First-principles data

At the rVV10 level, LuScTe2BrCl (Pmm2, orthorhombic) ((001)-plane biaxial strain: +3%) shows an elastic strain energy of 15.47 meV/atom and a mean in-plane stress (negative in compression) of 2.475 GPa.
At the HISS level, 4H-Ag (under uniaxial strain of +1.2% in the [11-20] direction) shows a calculated band-gap energy of 0.00 eV. When unstrained Ag (Fm-3m) is measured, the band gap is 0 eV (a metal, no gap).
According to r2SCAN meta-GGA, ScAgZnSn (Pmmm, orthorhombic) has a mass density of 7.297 g/cm^3, a mean distance to the closest neighbouring atom of 2.960 angstrom, a length of lattice vector a of 4.166 angstrom, a lattice constant b of 4.207 angstrom, a unit-cell edge length c of 4.375 angstrom and an avg. NN distance at the Zn site (12 neighbors) of 3.005 angstrom.
At the DFT (PBEsol) level, InB4P3As2 (R3m) (at 1.5 GPa) shows a near-Fermi-level density of states (DOS, window half-width ≈ 0.2 eV) of 0.173 states/eV per atom.
At the HSE06 hybrid DFT level, Ta4NbW (C2/m) (-0.8% biaxial strain in the (010) plane) shows a near-Fermi-level density of states (DOS, window half-width ≈ 0.2 eV) of 0.891 states/eV per atom, an elastic strain energy of 2.219 meV/atom and a mean in-plane stress (negative in compression) of -2.523 GPa.
At the SCAN level, Sn4S2TeSe (Pm) (remark: doubtful: it includes the strain energy of another functional's geometry) shows a heat of formation of -0.36 eV per atom.
At the r2SCAN meta-GGA level, Nb2Ni (C2/m) shows a near-Fermi-level density of states (DOS, window half-width ≈ 0.4 eV) of 0.824 states/eV per atom.
According to HSE06 hybrid DFT, NaHgSbS4 (I-4, tetragonal) has a heat of formation of -0.42 eV per atom.
At the r2SCAN meta-GGA level, AgAlSiO4 (I-4, tetragonal) shows a mass density of 4.019 g/cm^3, a mean distance to the closest neighbouring atom of 1.758 angstrom, a length of lattice vector a of 4.922 angstrom, a unit-cell edge length c of 7.741 angstrom and an avg. NN distance at the O site (3 neighbors) of 1.931 angstrom.
According to AM05, ZrRuFeGe (F-43m, cubic) has a volume per atom of 14.1 Å3/atom.
At the r²SCAN+D3(BJ)-ATM level, KRb3BeP2 (R3m, rhombohedral) shows a heat of formation of -0.49 eV per atom.
At the DFT (PBEsol) level, Mg2PdO4 (Cmmm, orthorhombic) (remark: without LO-TO splitting) shows a highest Γ-point phonon frequency of 598 cm^-1.
At the r2SCAN meta-GGA level, CsSeO4 (P-1, triclinic) shows a CBM effective mass of 1.69 m0.
According to vdW-DF3-opt2, Ca3SeTe2 (Immm) (remark: without LO-TO splitting) has a highest Γ-point phonon frequency of 196 cm^-1.
At the DFT (PBEsol) level, VNiSi (Imma, orthorhombic) shows a heat of formation of -0.60 eV per atom.
At the PET-OMAD-S (machine-learned potential) level, BaAg2P2 (I4/mmm, tetragonal) shows a polycrystalline shear modulus in the Voigt-Reuss-Hill approximation of 35.89 GPa, a Hill-averaged Young's modulus of 92.12 GPa, a C11 of 123.0 GPa, a C12 of 37.43 GPa, a C13 of 51.07 GPa and a C33 of 112.2 GPa.
According to HSE06+D3(BJ), TiSnS2Te2 (P3m1) has a volume per atom of 23.9 Å3/atom.
According to DFT (PBEsol), MoVRuC (P-3m1, trigonal) has a near-Fermi-level density of states (DOS, window half-width ≈ 0.2 eV) of 0.709 states/eV per atom, a polycrystalline shear modulus in the Voigt-Reuss-Hill approximation of 117.5 GPa, a Hill-averaged Young's modulus of 309.0 GPa, a C11 of 442.6 GPa, a C12 of 145.6 GPa and a C13 of 208.4 GPa.
According to MACE-MPA-0 (machine-learned potential), Nb3Mo3PtAl (R3) has a C44 of 109.0 GPa, a Hill-averaged Poisson ratio of 0.309, an aggregate compressional wave velocity V_P of 5.660 km/s, a transverse sound velocity v_t of the polycrystalline aggregate of 2.974 km/s and a Θ_D (elastic) of 388.4 K.
At the LDA (VWN)+SOC level, Y2NiGa (P4/mmm) (remark: doubtful) shows a ⟨v_F⟩ of 3.743 10⁵ m/s.
According to evGW0@r²SCAN, Rb4Sr4AsPBi2 (I4mm) has a calculated band-gap energy of 1.70 eV.
According to DFT-LDA, InBiTe2 (C2/m, monoclinic) has a volume per atom of 36.0 Å3/atom.
At the SCAN level, NaTlS2 (P-6m2, hexagonal) shows a calculated minimum direct band gap of 1.978 eV.
According to DD-r²SCANH, ordered Hf0.75Ti0.25O2 (Immm, orthorhombic) (at the lattice parameters of Hf3SiO8) has a calculated band-gap energy of 5.11 eV.